First-principles data

Ni2AuIn4 (R-3m)
functional: PET-OMat-S (machine-learned potential)
remark: without LO-TO splitting
top zone-centre optical mode: 180 1/cm

wurtzite BeO (P63mc, #186), Si at the Be position (SiBe), 1 out of 24
functional: LDA
remark: doubtful: it includes the strain energy of another functional's geometry
energy of substitution: 7.1 eV

rhombohedral In3Bi3Se8 (R-3m, #166), Ge at the Bi position (GeBi), 1 out of 6
functional: HSE06
density of states within about 0.4 eV of the Fermi energy: 0.184 states/eV per atom

MnPt2Al4 (R-3m), (0001) surface, 13.5 Å film
functional: PBEsol+DMFT
max. long-lived d moment (PM state): 2.323 Bohr magnetons
maximum instantaneous local moment of a d shell: 2.772 Bohr magnetons

orthorhombic Cu2VSe2S2 (Cmm2, #35)
functional: rev-vdW-DF2
average volume per atom: 22 Å^3/atom

orthorhombic MgRhCo2C (Pmmm, #47), Al at the Mg position (AlMg), 1 out of 6
functional: PBEsol
energy of substitution: -0.9 eV

trigonal CoCu2Al3 (P3m1, #156)
functional: HSE06
density of states within about 0.2 eV of the Fermi energy: 0.253 states/eV per atom
spin polarization near EF: -0.05 %
maximum site-projected spin moment: 1.720 Bohr magnetons

orthorhombic In3P2Sb (Cmc21, #36)
functional: r2SCAN
conduction-band effective mass: 0.04 mₑ

orthorhombic CoNi2B (Cmcm, #63)
functional: HSE06
density of states within about 0.2 eV of the Fermi energy: 0.257 states/eV per atom
spin polarization near EF: -13.59 %
maximum site-projected spin moment: 2.048 Bohr magnetons

hexagonal UCo4B (P6/mmm, #191), S at the B position (SB), doped with 16.7% sulfur
functional: r2SCAN
remark: doubtful
density of states within about 0.4 eV of the Fermi energy: 0.889 states/eV per atom
spin polarization near EF: -50.72 %
total spin moment per cell: 6.289 Bohr magnetons
maximum site-projected spin moment: 2.360 Bohr magnetons

SrTe (P63/mmc), (10-10) surface, 4.0 Å film
functional: PBEsol+D3(BJ)
CBM depth below vacuum: 2.7 eV
experiment: SrTe (Fm-3m): electron affinity 2.4 eV (temperature dependence of conductivity and thermionic emission)

cotunnite-type MnF2 (Pnma), (001) surface, 6.9 Å film
functional: HSE06
remark: not the ground state
CBM depth below vacuum: 3.0 eV